Computed values

According to r2SCAN meta-GGA, Ba2Ru3O10 (No. 12) has a shear modulus of 52.6 GPa and a Young's modulus of 137 GPa.
According to r2SCAN meta-GGA, TiVB2 (No. 38) has a density of 5.14 g/cm³, an energy above competing phases of 17 meV/atom, a cohesive energy of 6.33 eV/atom and a states at Fermi level of 0.47 per eV per atom.
According to r2SCAN meta-GGA, Fe5Ni2 (No. 12) has a bulk modulus of 183 GPa.
According to r2SCAN+rVV10, harmonic, SbSiTe3 (No. 148) has a lowest optical phonon at Γ (negative if imaginary) by r2SCAN of 40 cm⁻¹, a highest phonon at Γ without the LO shift by r2SCAN of 498 cm⁻¹, a lowest phonon among the waves that double the cell (negative if imaginary) by r2SCAN of 19 cm⁻¹, a most imaginary phonon (negative, or 0 if there is none) by r2SCAN of 0 cm⁻¹, a top of the phonon spectrum by r2SCAN of 499 cm⁻¹ and a mean phonon frequency by r2SCAN of 139 cm⁻¹.
According to r2SCAN meta-GGA, GaRuO4 (No. 65) has a net moment of 0.00 μB/atom.
According to DFT (PBEsol), CeCrN2(110) surface (No. 62) has a surface energy of 1.64 J/m2.
According to derived from the RPA on the spins' coupling (on r2SCAN+U's orbitals), Al2MoF9 (No. 164) (remark: too small to rank the orders) has a lead of the best antiparallel order over parallel spins by the RPA of 0.9 meV per magnetic atom.
According to r2SCAN meta-GGA, AlGeP (No. 156) has an energy of formation of -0.43 eV/atom.
At the HSE06 hybrid DFT level, Ca3Al3SbSi2O14 (No. 150) shows a calculated least direct gap of 6.13 eV and a calculated band gap with spin-orbit coupling of 5.99 eV.
At the r2SCANh level, TlCu2NbS4 (No. 40) shows an energy of formation of -0.79 eV/atom.
At the r2SCAN+DMFT at 600 K with a fixed double counting level, Mn2RuSi (No. 216) shows a magnetic ions' share of the states at the poorer edge of the gap by DMFT, taken as 0 if there is no gap or a wide band sets it of 0.00 %.
At the r2SCAN meta-GGA level, ScAsO3 (No. 161) shows an energy of formation of -2.31 eV/atom.
At the r2SCAN meta-GGA level, GdNi2P2 (No. 139) shows a volume of 14.1 Å³/atom.
According to r2SCAN meta-GGA, Sr4Mo4O11 (No. 123) has a volume of 13.2 Å³/atom.
According to r2SCAN meta-GGA, Sr2Sc2O5 (No. 12) has a bulk modulus of 88 GPa.
At the r2SCAN+rVV10 level, Rb2TcCl6 (Fm-3m) shows a density of 3.33 g/cm³, an energy above competing phases of -160 meV/atom and a cohesive energy of 3.55 eV/atom.
At the r2SCAN meta-GGA level, Ta5Mo6Fe(011) surface (No. 71) shows a work function of 4.02 eV.
At the r2SCAN meta-GGA level, Pt5AlSb (No. 123) shows a net moment of 0.00 μB/atom.
As measured, CaZn2As2 (P-3m1) has a volume of 21.03 Å³/atom (diffraction). According to r2SCAN+rVV10, CaZn2As2 (No. 164) has a volume of 20.5 Å³/atom.
At the r2SCAN meta-GGA level, Sc3Cu2Ga (No. 164) shows an energy of formation of -0.41 eV/atom.
At the r2SCAN meta-GGA level, LaTh2Si6 (P6/mmm) shows an energy of formation of -0.64 eV/atom.
According to r2SCAN+rVV10, Mg3ZnS4 (No. 31) has a bulk modulus of 65 GPa.
At the r2SCAN meta-GGA level, Zr6Rh7Ga16 (No. 225) shows a density of 8.49 g/cm³, an energy above competing phases of 40 meV/atom, a cohesive energy of 4.76 eV/atom and a states at Fermi level of 0.56 per eV per atom.
According to HSE06 hybrid DFT, Ti2VO4 (No. 43) has an energy of formation of -2.89 eV/atom.